Benchmark for NbRhSn (F-43m)

Density: lab: 9.06 g/cm³ (AgAsMg type, powder, X-ray density) | calculated: r2SCAN 8.91 g/cm³; r2SCANh 9 g/cm³; r2SCAN+rVV10 8.97 g/cm³; PBE 8.77 g/cm³
Lattice constant a: lab: 6.132 Å (MgAgAs type) | calculated: r2SCAN 6.168 Å
Volume: lab: 19.21 Å³/atom (diffraction) | calculated: WC 19.26 Å³/atom; SCAN 19.27 Å³/atom; r2SCAN+rVV10 19.36 Å³/atom; vdW-DF-cx 19.52 Å³/atom; LDA 18.75 Å³/atom; SevenNet-l3i5+D3(BJ) (machine-learned potential) 19.49 Å³/atom; OFR2 19.24 Å³/atom; PBEsol 19.16 Å³/atom; PET-MAD-S 1.6+D3(BJ) (machine-learned potential) 19.29 Å³/atom; B1WC 18.97 Å³/atom; r2SCAN 19.53 Å³/atom; PBE 19.84 Å³/atom; PET-MAD-S 1.6 (machine-learned potential) 19.55 Å³/atom; HSE06 19.24 Å³/atom